Calculated properties

Calculations on Cu₂SSe (#187) (at 3 GPa) with DFT-PBE yield a V/N of 18.4 Å^3/atom. With PET-OMat-S (machine-learned potential), we obtain for GaBAsSb (#25) a V/N of 21.1 Å^3/atom. Calculations on Sn₈S₂Se₃Te₃ (#25) with SevenNet-0 (machine-learned potential) yield a V/N of 29.9 Å^3/atom. Calculations on BaPbTi₂O₆ (#123) (+1% biaxial strain in the (110) plane) with DFT-PBE yield a V/N of 12.9 Å^3/atom. Calculations on Li₃Cu₄NbO₈ (#12) (+2.4% uniaxial strain along [001]) with MACE-MPA-0 (machine-learned potential) yield a V/N of 10.2 Å^3/atom. With MACE-MPA-0 (machine-learned potential), we obtain for sodium monoxide (#225) a V/N of 14.6 Å^3/atom. Experiment gives Na2O (Fm-3m) a volume of 14.25 Å³/atom (diffraction). With DFT-PBEsol, we obtain for MgZnO₂ (#156) (P3m1 order with 17% unlike pairs) a V/N of 11.8 Å^3/atom. With r²SCAN+rVV10, we obtain for Pb₃Zr₂TiO₉ (#38) (-3% biaxial strain in the (100) plane) a V/N of 13.3 Å^3/atom. With DFT-PBEsol, we obtain for HfSiO4 (Cmmm) (at 3 GPa) a V/N of 10.0 Å^3/atom. Experimentally, HfSiO4 (I41/amd) at ambient pressure has a volume of 10.73 Å³/atom (diffraction). With DFT-PBE, we obtain for h-TiAl₂ (+2% uniaxial strain along [010]) a V/N of 16.1 Å^3/atom. Measurements on unstrained TiAl2 (Cmmm) find a volume of 16.09 Å³/atom (diffraction). Calculations on CoI2 (C2/m) with rVV10 (remark: doubtful: the cell's symmetry or starting geometry may have kept it from a lower structure) yield a V/N of 28.5 Å^3/atom. Calculations on ditantalum pentoxide (#65) (+3% uniaxial strain along [100]) with DFT-PBEsol yield a V/N of 14.0 Å^3/atom. When unstrained Ta2O5 (Pmmm) is measured, the volume is 12.73 Å³/atom (diffraction).